Computed values

Formula & Space group & System & measured & Functional & Remark & Result \\
\hline
Ca2LaPt2PdGa3 & Amm2 & - & - & r2SCAN meta-GGA & - & density of electronic states g(E) within roughly 0.2 eV on either side of the Fermi level 0.484 states/eV per atom \\
LuCl$_{3}$ (lutetium trichloride) & Pmmn, No. 59 & - & - & DSH & - & onset of the high-absorption region (α ≥ 10/μm) 7.665 eV; R(589 nm) 7.014 %; n(589 nm) 1.720; extinction coefficient κ (λ = 589 nm) 0.000; n(193 nm) 1.934; extinction coefficient κ (λ = 193 nm) 0.000 \\
VSnNbS$_{6}$ (vanadium tin niobium sulfide) & Cm, No. 8 & - & - & DFT-LDA & doubtful: the smearing may have much effect on the result & density of electronic states g(E) within roughly 0.2 eV on either side of the Fermi level 0.479 states/eV per atom; spin polarization P close to the Fermi level 22.21 %; largest local magnetic moment (spin contribution) 0.410 μ_B \\
intermetallic Y$_{3}$PtAg$_{2}$ & P4/mmm, No. 123 & - & - & r2SCAN meta-GGA & - & cell volume per atom 22.9 Å^3/atom \\
NaHSe (sodium hydroselenide) & P2$_{1}$/m, No. 11 & - & - & HSE06 hybrid DFT & - & cell parameter a 4.109 angstrom; cell length b 4.705 angstrom; lattice parameter c 6.209 angstrom; density 2.895 g/cm3; average nearest-neighbour interatomic distance 1.888 angstrom; β (conventional cell) 100.2 degrees \\
intermetallic ScPd$_{2}$Li & Fm$\bar{3}$m, No. 225 & at the lattice parameters of ScPd$_{2}$Pb & - & DFT (PBEsol) & - & density of electronic states g(E) within roughly 0.2 eV on either side of the Fermi level 0.515 states/eV per atom; average electron speed at the Fermi level 5.358 10⁵ m/s \\
Sn$_{4}$Zn$_{2}$S$_{3}$Se$_{3}$ & C2/m, No. 12 & at p = 4.5 GPa & - & r2SCAN meta-GGA & - & density of electronic states g(E) within roughly 0.4 eV on either side of the Fermi level 0.126 states/eV per atom \\
AuIn$_{2}$BiSe$_{2}$ (gold indium bismuth selenide) & I$\bar{4}$m2, No. 119 & - & - & DFT (PBEsol) & - & cell volume per atom 30.5 Å^3/atom \\
La$_{2}$TiZnAs$_{2}$O$_{2}$ & P$\bar{4}$m2, No. 115 & - & - & DFT (PBEsol) & - & lowest zone-center optical phonon frequency (negative if imaginary) 66.05 cm-1 \\
Ag2SiTe3 & Imm2 & +0.75% uniaxial strain along [100] & - & SCAN+rVV10 & - & cell volume per atom 29.5 Å^3/atom \\
intermetallic PtNi$_{6}$Au & P4/mmm, No. 123 & -2.25% (001) biaxial strain & - & DFT (PBEsol) & - & density of electronic states g(E) within roughly 0.2 eV on either side of the Fermi level 1.583 states/eV per atom; spin polarization P close to the Fermi level -70.66 %; largest local magnetic moment (spin contribution) 0.586 μ_B; average in-plane stress (σ$_{xx}$ + σ$_{yy}$)/2 (tensile > 0) -6.707 GPa \\
intermetallic FePt$_{2}$Ni & P2/m, No. 10 & - & FePt2Ni (ferronickelplatinum, P4/mmm): density 15.39 g/cm³ (calculated from X-ray cell) & DFT (PBEsol) & - & density 15.78 g/cm3; average nearest-neighbour interatomic distance 2.617 angstrom; cell parameter a 4.523 angstrom; cell length b 2.694 angstrom; lattice parameter c 4.652 angstrom; β (conventional cell) 110.4 degrees \\
Zr6AlCrO2 & Amm2 & at 2 GPa & - & HSE06 hybrid DFT & - & density of electronic states g(E) within roughly 0.2 eV on either side of the Fermi level 0.507 states/eV per atom \\
MnGaGe (manganese gallium germanide) & P4/nmm, No. 129 & +2.4% (001) biaxial strain & unstrained MnGaGe (Cu2Sb type, P4/nmm): ordered moment 1.66 μB (for Mn, M(I) site) & DFT (PBEsol) & - & density of electronic states g(E) within roughly 0.2 eV on either side of the Fermi level 0.748 states/eV per atom; spin polarization P close to the Fermi level -57.71 %; largest local magnetic moment (spin contribution) 1.727 μ_B; spin-orbit-induced magnetic anisotropy energy (positive for an easy axis) 0.067 meV atom⁻¹; magnetocrystalline anisotropy constant K (K > 0 for an easy axis) 0.715 MJ/m³; orbital contribution to the magnetic moment of the most magnetic element 0.022 μ_B \\
TaNbB3 & Amm2 & +1.5% uniaxial strain along [010], other dimensions held & - & DFT (PBEsol) & - & density of electronic states g(E) within roughly 0.2 eV on either side of the Fermi level 0.266 states/eV per atom; elastic strain energy 2.989 meV atom⁻¹; applied uniaxial stress (σ > 0 for tension) 7.292 GPa \\
VO (vanadium(II) oxide) & P6$_{3}$mc, No. 186 & - & - & DFT-LDA & - & calculated bandgap 0.00 eV \\
CaPdRuGe$_{2}$ (calcium palladium ruthenium germanide) & I$\bar{4}$m2, No. 119 & - & - & MACE-MPA-0 (machine-learned potential) & - & lowest zone-center optical phonon frequency (negative if imaginary) 107.6 cm-1 \\
Ti$_{12}$CO$_{3}$N$_{2}$ & Cmm2, No. 35 & at p = 7.5 GPa & - & MACE-MPA-0 (machine-learned potential) & - & cell volume per atom 12.0 Å^3/atom \\
L12 Ni$_{3}$Fe & - & +1.5% (111) biaxial strain & unstrained Ni3Fe (Pm-3m): ordered moment 2.97 μB (for Fe, neutron diffraction) & PBEsol+SOC & - & density of electronic states g(E) within roughly 0.2 eV on either side of the Fermi level 0.772 states/eV per atom; largest local magnetic moment (spin contribution) 2.883 μ_B; magnitude of the largest atomic orbital magnetic moment 0.058 μ_B \\
AuAlGeSe4 & I-4 & - & - & MACE-MPA-0 (machine-learned potential) & without LO-TO splitting & highest optical phonon frequency at Γ 317 cm-1 \\
intermetallic Cr$_{5}$Ni$_{3}$ & Cmmm, No. 65 & - & - & MEAM (force field) & doubtful: it relaxed to a cell whose proportions differ from the given one's by over 8% & shear modulus (VRH average) 57.39 GPa; VRH-averaged elastic modulus E 156.3 GPa; ν$_{H}$ 0.362; longitudinal sound speed in the polycrystalline material 5.827 km/s; v$_{t}$ (polycrystal) 2.710 km/s; Θ$_{D}$ (elastic) 401.6 K \\
CaPd$_{4}$O$_{8}$ (calcium palladium oxide) & R$\bar{3}$m, No. 166 & - & - & MACE-MPA-0 (machine-learned potential) & - & cell volume per atom 14.3 Å^3/atom \\
intermetallic Ta$_{8}$Co & I4/mmm, No. 139 & - & - & DFT (PBEsol) & - & elastic tensor component C$_{33}$ 292.2 GPa; elastic tensor component C$_{44}$ 67.94 GPa; ν$_{H}$ 0.350; longitudinal sound speed in the polycrystalline material 4.308 km/s; v$_{t}$ (polycrystal) 2.068 km/s; Θ$_{D}$ (elastic) 270.4 K \\
NbHfSr$_{2}$O$_{6}$ & P4/mmm, no. 123 & - & - & DFT (PBEsol) & - & cell volume per atom 13.4 Å^3/atom \\
Ag2LiSbSe4 & I-42m & - & - & HSE06 hybrid DFT & - & calculated bandgap 1.13 eV \\
Al$_{7}$P$_{5}$As$_{2}$ & R3m, No. 160 & - & - & MACE-MPA-0 (machine-learned potential) & - & cell volume per atom 21.4 Å^3/atom \\
Zn$_{5}$S$_{4}$Te & I$\bar{4}$, No. 82 & - & - & SevenNet-0 (machine-learned potential) & - & elastic tensor component C$_{44}$ 29.98 GPa; ν$_{H}$ 0.340; longitudinal sound speed in the polycrystalline material 4.520 km/s; v$_{t}$ (polycrystal) 2.228 km/s; Θ$_{D}$ (elastic) 266.2 K \\
W$_{2}$VS$_{5}$Te & P3m1, No. 156 & at the lattice parameters of W$_{2}$ZrS$_{5}$Te & - & r2SCAN meta-GGA & - & density of electronic states g(E) within roughly 0.2 eV on either side of the Fermi level 0.098 states/eV per atom; spin polarization P close to the Fermi level 60.62 %; largest local magnetic moment (spin contribution) 1.162 μ_B \\
Pb$_{3}$Hg$_{4}$STe$_{6}$ & R3m, No. 160 & - & - & HSE06 hybrid DFT & - & calculated bandgap 0.70 eV \\
NiSi (nickel monosilicide) & P2$_{1}$/c, No. 14 & - & - & SOGGA & - & density of electronic states g(E) within roughly 0.2 eV on either side of the Fermi level 0.476 states/eV per atom \\
intermetallic La$_{2}$AuCu & Pmc2$_{1}$, No. 26 & - & - & r2SCAN+D3(BJ) & - & density of electronic states g(E) within roughly 0.2 eV on either side of the Fermi level 0.662 states/eV per atom \\
Ca$_{6}$Sc$_{2}$O (calcium scandium oxide) & Fm$\bar{3}$m, No. 225 & - & - & SevenNet-l3i5 (machine-learned potential) & - & K$_{0}$ 26 GPa \\